| compound | space group | experiment | method | result |
|---|---|---|---|---|
| Sc₃CeNa₄Se₈ | R3̄m | - | r²SCAN | formation energy -1.85 eV per atom |
| Gd (gadolinium metal) | Cmme | Gd (P63/mmc): volume = 33.05 Å³/atom (106 K, diffraction) | r²SCAN | volume 34.1 Å³ per atom |
| Li3SrNbN3 | R-3 | - | r²SCAN + SOC | valence spin splitting 0.00 meV; valence spin splitting coefficient α 0.00 eV Å; conduction spin splitting 0.00 meV; conduction spin splitting coefficient α 0.00 eV Å |
| CuAgF₆ | R3̄ | - | r²SCAN | elastic constant (C11) 61.0 GPa; elastic constant (C12) -5.7 GPa; elastic constant (C13) 31.7 GPa; elastic constant (C33) 92.3 GPa; elastic constant (C44) 51.3 GPa; elastic constant (C14) -24.2 GPa |
| CsTlFeBr4 | P21/m | - | r²SCAN+U+rVV10 | distance to the next valence band of its spin 0.04 eV |
| FeMn₂SbO₆ | P2₁/c | - | r²SCAN+U | field gradient Vzz (Mn) -4.15 ×10²¹ V/m²; field gradient's asymmetry (Mn) 0.25; quadrupole coupling size (Mn) 33.1 MHz; highest NQR line (Mn) 9.83 MHz; field gradient Vzz (Fe) 3.60 ×10²¹ V/m²; field gradient's asymmetry (Fe) 0.35 |
| RuRhBa₂O₆ | C2/m | - | r²SCAN | magnetisation 0.27 T; spin polarisation at Fermi level 67 % |
| Ga₂Mg₃Sr₂ | C2/m | - | r²SCAN | elastic constant (C44) 28.8 GPa; elastic constant (C55) 25.3 GPa; elastic constant (C66) 19.6 GPa; elastic constant (C15) -10.0 GPa; elastic constant (C25) 11.5 GPa; elastic constant (C35) -11.3 GPa |
| CuNiYLa | F4̄3m | - | r²SCAN | nearest neighbours (La–Cu) 3.04 Å; nearest neighbours (La–Ni) 3.04 Å; nearest neighbours (Y–Ni) 3.04 Å |
| LaBa₃S₄ | Cmmm | - | r²SCAN+rVV10 | states at the Fermi level per eV per atom of its element (Ba 5d) 0.38; states at the Fermi level per eV per atom of its element (La 5d) 0.66; states at the Fermi level per eV per atom of its element (La 4f) 0.094; states at the Fermi level per eV per atom of its element (S 3p) 0.027 |
| CeCr₃B₄O₁₂ | R32 | - | r²SCAN+U | energy above hull 4 meV/atom; density 4.43 g/cm³ |
| LuCs₂F₅ | C2/m | - | r²SCAN shifted to the HSE06 gap | refractive index at long wavelengths 1.49; electronic permittivity 2.21; refractive index at 589 nm 1.50; birefringence at long wavelengths 0.011; birefringence at 589 nm 0.011; Abbe number 98 |
| RbZnH₂Se₂O₆Br | P2/c | - | r²SCAN shifted to the HSE06 gap | onset of direct absorption at 1 per μm 5.68 eV; calculated onset above band gap 0.11 eV; onset of direct absorption at 10 per μm 6.14 eV; direct absorption at 589 nm 0.00 per μm; efficiency of an ideal solar cell 0.5 μm thick by direct absorption 0.0 % |
| Au₃Mg₉Ba | C2/m | - | r²SCAN | colour CIELAB (L*) 88; colour CIELAB (a*) 0.00; colour CIELAB (b*) 2; colour CIELAB (C*) 2 |
| Ga₅AgSe₈ | C2 | - | r²SCAN | band centre from the valence band top (filled shells, Se 4p) -2.90 eV |
| C₁₁H₁₄AuCl₄NOS | P1̄ | - | r²SCAN+rVV10 | quadrupole coupling size (O) 11.4 MHz; highest NQR line (O) 3.09 MHz; field gradient Vzz (S) 16.2 ×10²¹ V/m²; field gradient's asymmetry (S) 0.44; quadrupole coupling size (S) 27.2 MHz; highest NQR line (S) 14.0 MHz |
| RuCr₃Zr₂ | Cmcm | - | r²SCAN | magnetisation 0.28 T; spin polarisation at Fermi level -31 % |
| Sc₂GeTe | P6₃/mmc | - | r²SCAN | elastic constant (C11) 125 GPa; elastic constant (C12) 44.7 GPa; elastic constant (C13) 48.3 GPa; elastic constant (C33) 128 GPa; elastic constant (C44) 58.7 GPa |
| InAu₃Ag₁₂ | P4/mmm | - | r²SCAN | permittivity at 633 nm (ε1) -19; permittivity at 633 nm (ε2) 4.9 |
| Al₅MnY | P4/mmm | - | r²SCAN | log moment slope with log volume 1.30; hydrostatic bulk modulus 80.0 GPa |
| Ga₄In₃Au₄ | Immm | - | r²SCAN | colour CIELAB (L*) 91; colour CIELAB (a*) 0.00; colour CIELAB (b*) 2; colour CIELAB (C*) 2 |
| RuNiLaRaO₆ | I4̄ | - | r²SCAN+U | mean Bader charge (Ra) 1.62 e; mean Bader charge (La) 2.18 e; mean Bader charge (Ni) 1.36 e; mean Bader charge (Ru) 2.04 e; mean Bader charge (O) -1.20 e |
| Li₂CoSiO₄ (lithium cobalt silicate) | Pmn2₁ | - | r²SCAN+U | energy above hull 0.0 meV/atom; density 3.38 g/cm³ |
| InCo₄Mn | F4̄3m | - | r²SCAN | mean Bader charge (Mn) 0.62 e; mean Bader charge (Co) -0.26 e; mean Bader charge (In) 0.40 e |